Calculated properties

Hf2PTe2 (space group R-3m), on the lattice of Hf2PSe2
functional: optB88-vdW
calculated VBM–CBM gap: 0.0 eV

Ga2N2V5Zr (space group Amm2, No. 38)
functional: HSE06
calculated VBM–CBM gap: 0.0 eV

Al3AsInP2Sb (space group Cm, No. 8)
functional: PBEsol
direction-averaged hole mass m_h (harmonic mean): 0.403 m0
G_H: 34.96 GPa
Young's modulus E in the Hill approximation: 89.71 GPa
highest Γ-point phonon frequency of the simulation cell: 390.4 1/cm
mixing energy relative to InAl3P2Sb2 and InAl3P2As2 in the Cmm2 structure: 10.34 meV per atom
ν_VRH: 0.283

CuLaLuNi (space group Amm2, No. 38)
functional: r2SCAN
average volume per atom: 21 Å3/atom

Bi4S3Sb2 (space group P-3m1, No. 164), +0.75% biaxial strain in the (0001) plane
functional: TASK
calculated lowest direct bandgap: 1.042 eV

CsIO6Ti (space group P312, No. 149)
functional: PBEsol
G_H: 21.47 GPa
Young's modulus E in the Hill approximation: 56.66 GPa
stiffness matrix element C11: 138.2 GPa
stiffness matrix element C12: 78.70 GPa
stiffness matrix element C13: 17.97 GPa

ScNi2In (space group Fm-3m)
functional: HISS
near-Fermi-level density of states (DOS, window half-width ≈ 0.2 eV): 0.407 states/eV per atom
average electron speed at the Fermi level: 7.529 10⁵ m/s

SnTaV2 (space group Cmcm, No. 63)
functional: PBEsol
elastic Debye temperature θ_D: 365.4 K

Cu6ScY (space group P4/mmm, No. 123)
functional: revTPSS
E_form: -0.1 eV per atom

FeLa2Ru3 (space group R-3m, No. 166)
functional: r2SCAN
remark: doubtful
average volume per atom: 19 Å3/atom

Hf2InC (space group R3m)
functional: r2SCAN
near-Fermi-level density of states (DOS, window half-width ≈ 0.2 eV): 0.219 states/eV per atom
average electron speed at the Fermi level: 6.711 10⁵ m/s
directionally averaged bare plasma frequency: 3.973 eV
ω_p (basal plane): 4.765 eV
Drude plasma energy ħω_p along the c axis: 1.398 eV
direction-averaged resistivity scaling figure of merit (ρ_0λ): 23.19 10⁻¹⁶ Ω m²

CoGaSn (space group F-43m)
functional: LDA (VWN)
calculated VBM–CBM gap: 0.0 eV

AlIrLiTa (space group F-43m, No. 216), at 12 GPa
functional: r2SCAN
lowest optical phonon frequency at Γ (imaginary shown as negative): 192.7 1/cm
relative permittivity ε_r (electronic contribution, averaged over directions): 18.38
polarization-averaged long-wavelength refractive index: 4.287
birefringence Δn (n_e − n_o): 0.000

Br4K2Pb (space group C2/m, No. 12)
functional: TPSS
effective mass of electrons: 0.67 m0

BeZn3Te4 (space group Pm)
functional: PBEsol
lowest optical phonon frequency at Γ (imaginary shown as negative): 41.79 1/cm
relative permittivity ε_r (electronic contribution, averaged over directions): 8.433
polarization-averaged long-wavelength refractive index: 2.904

wolframite-type nickel(II) molybdate, +2% biaxial strain in the (010) plane
functional: HSE06
remark: not the ground state
cell parameter a: 4.696 Å
b: 5.585 Å
unit-cell edge length c: 4.946 Å
theoretical density: 5.598 g/cm^3
average nearest-neighbor distance: 1.856 Å
smallest first-neighbour distance of nickel: 2.057 Å

MgS2 (space group R-3m)
functional: DD-r2SCANH
calculated VBM–CBM gap: 2.6 eV

BeGaAlSe4 (space group I-4), -0.8% biaxial strain in the (001) plane
functional: r2SCAN+D3(BJ)
energy difference ΔE with respect to the unstrained lattice: 0.767 meV per atom
mean biaxial stress (tension positive): -0.705 GPa

Ag2ZnSnTe4 (space group I-4), +0.75% biaxial strain in the (001) plane
functional: HSEsol
average volume per atom: 31 Å3/atom

ClIPb (space group P3m1, No. 156), on the lattice of CaClI
functional: LDA
remark: without LO-TO splitting
top zone-centre optical mode: 192 1/cm

ordered Li0.25Na0.75I (space group I-42m, No. 121)
functional: LDA
effective mass of electrons: 0.34 m0

Hf2N2S (space group Immm, No. 71), -1.2% uniaxial strain along [010]
functional: HSE06+BSE
lowest direct exciton binding energy: 0.258 eV
photon energy of the first optically allowed exciton resonance: 2.927 eV
n_BSE(589 nm): 2.876

CuMgTiZn (space group F-43m, No. 216), at 5 GPa
functional: WC
near-Fermi-level density of states (DOS, window half-width ≈ 0.2 eV): 0.518 states/eV per atom
average electron speed at the Fermi level: 4.201 10⁵ m/s

Au2MgS4Si (space group Pmn2_1, No. 31)
functional: PET-MAD-S 1.6 (machine-learned potential)
bulk modulus K: 26 GPa

Al5Bi2As2Sb (space group R3m)
functional: PET-OMAD-S (machine-learned potential)
bulk modulus K: 51 GPa

Ga5P3Se3 (space group Pmm2, No. 25)
functional: HLE17
effective mass of electrons: 0.16 m0

Hg3Mg3S4Se2 (space group P3m1, No. 156)
functional: B3PW91
calculated lowest direct bandgap: 1.221 eV

Al2CuRhTi2 (space group P-6m2, No. 187)
functional: optB88-vdW
near-Fermi-level density of states (DOS, window half-width ≈ 0.2 eV): 0.799 states/eV per atom

AgIn2 (space group P4/mmm, No. 123)
functional: optB88-vdW
remark: doubtful
average electron speed at the Fermi level: 10.71 10⁵ m/s

W5MoSi2 (space group P-4m2)
functional: PET-MAD-S 1.6 (machine-learned potential)
E_form: -0.1 eV per atom

Bi3O2S3 (space group I4/mmm, No. 139), -1.5% uniaxial strain along [100]
functional: PET-OMAD-S+D3(BJ) (machine-learned potential)
lowest optical phonon frequency at Γ (imaginary shown as negative): 10.39 1/cm

GdInPd2 (space group Fm-3m, No. 225)
functional: HSE06
average volume per atom: 20 Å3/atom
experiment: volume = 19.27 Å³/atom (diffraction)